First-principles data

compound & space group & method & result & lab value \\
\hline
Ti2CS & R3m, no. 160 & LDA & ΔHf -1.5 eV per atom & - \\
TlLi5O4 & P2/m, no. 10 & PBEsol & mean atomic volume 10 Å³/atom & TlLi5O4 (P42/nmc): volume = 10.34 Å³/atom (diffraction) \\